Computed values

L12 Fe₃Ga [No. 221]
functional: r²SCAN
K_0: 175 GPa

Ti₃Zn₂Ga [No. 123]
functional: r²SCAN+rVV10
volume per atom: 15.3 A^3/atom

GePN₃(100) surface [No. 4]
functional: r²SCAN
surface energy σ: 1.36 J/m^2

cubic SrMn₇O₁₂
functional: r²SCAN+U
K_0: 197 GPa

MgMnN₂ [No. 166]
functional: r²SCAN
maximum magnetic moment on an individual atom: 2.57 μ_B
spontaneous magnetization: 0.00 T
energy change from FM to the most stable non-FM ordering: -39 meV per magnetic atom

RbHgSb [P63/mmc], type: half-Heusler
functional: a second structure type
volume difference of the half-Heusler phase relative to the original structure: -8.1 %
DFT energy gap shift ΔE_g on adopting the C1_b (half-Heusler) structure: 0.00 eV

Th2AlSi2 [Immm]
functional: r²SCAN
K_0: 99 GPa

Pr₂C₂Te [No. 15]
functional: r²SCAN
modulus of rigidity: 19 GPa
E-modulus: 52 GPa

SnF₄ [No. 139]
functional: r²SCAN+rVV10
K_0: 63 GPa

white P [No. 2]
functional: diffusion Monte Carlo on cohesion (with LDA's fixed nodes, against r²SCAN+rVV10)
DMC correction to the cohesive energy: -0.18 eV/atom

Ag₂CuAsSe₄ [No. 82]
functional: r²SCAN
enthalpy of formation: -0.14 eV/atom

ZnInAsSe [No. 160]
functional: r²SCAN+rVV10
volume per atom: 25.5 A^3/atom

hollandite KV₄O₈
functional: r²SCAN
magnetic moment per atom: 0.38 μB/atom

orthorhombic Ni₃(AsO₄)₂
functional: r²SCAN+U
volume per atom: 10.5 A^3/atom
expt.: volume = 10.51 Å³/atom (diffraction)

Mn₂Se₃ [No. 148]
functional: r²SCAN+rVV10
magnetic moment per atom: 1.60 μB/atom

Fe₈Co₂Cu(50-1) surface [No. 12]
functional: r²SCAN
surface energy σ: 2.57 J/m^2